First-principles data

[DFT (LDA)] LaSi2NbO8 (I-4m2): formation energy = -3.2 eV/atom
[MACE-MPA-0 (machine-learned potential)] orthorhombic iridium carbide Ir2C (Pnnm, #58): lowest optical phonon at the zone centre (negative if imaginary) = -48.02 cm⁻¹
[PET-OMAD-S (machine-learned potential)] orthorhombic gallium aluminum arsenide GaAl5As6 (C222, #21): bulk modulus = 67 GPa
[DFT-HSE06] cubic Li-Zr-Ir-Pb compound LiZrIrPb (F-43m, #216), on the lattice of LiZrIrSn: calculated smallest direct gap = 2.633 eV
[optPBE-vdW] rhombohedral lanthanum aluminum indium oxide LaAlIn2O6 (R-3, #148): calculated smallest direct gap = 2.539 eV
[DFT-PBEsol] monoclinic Si5Ge (P21, #4): highest zone-centre vibration of the computed cell = 499.1 cm⁻¹, energy of mixing from Ge and Si in the P43212 structure = 13.70 meV/atom
[mTASK] ZnHg2Cu3 (P-3m1): density of states within about 0.2 eV of the Fermi level = 0.210 states/eV per atom
[LDA (VWN)] orthorhombic Mo-Rh compound MoRh (Cmmm, #65): density of states within about 0.4 eV of the Fermi level = 0.653 states/eV per atom
[DFT-PBEsol] trigonal CMo2 (P-3m1, #164), +0.75% biaxial strain in the (10-10) plane (remark: without LO-TO splitting): highest zone-center phonon frequency = 625 cm-1
[DFT-PBEsol] tetragonal GaAl4N2P3 (I-4m2, #119): formation energy = -0.6 eV/atom
[MS-PBEl] tetragonal Mg-Er compound Mg2Er (I41/amd, #141): net magnetic moment = 0.9 μB/atom
[optB88-vdW] orthorhombic Ta-Ni-Pt compound Ta6NiPt3 (Amm2, #38), +1.5% biaxial strain in the (100) plane: volume = 17 Å³/atom
[DFT-PBEsol] Cu2HgO4 (I41/amd): volume = 12 Å³/atom
[r²SCAN+rVV10] hexagonal Ag-Sn compound Ag3Sn (P63/mmc, #194): volume = 18 Å³/atom; vs experiment: Ag3Sn (Pmmn): volume 18.49 Å³/atom (diffraction)
[DFT-r2SCAN] monoclinic ordered LaYP0.5Sb0.5Bi (P2/m, #10), -2.4% biaxial strain in the (100) plane: volume = 31 Å³/atom
[DFT-r2SCAN] cubic Cu-In compound CuIn2 (Fm-3m, #225): formation energy = -0.1 eV/atom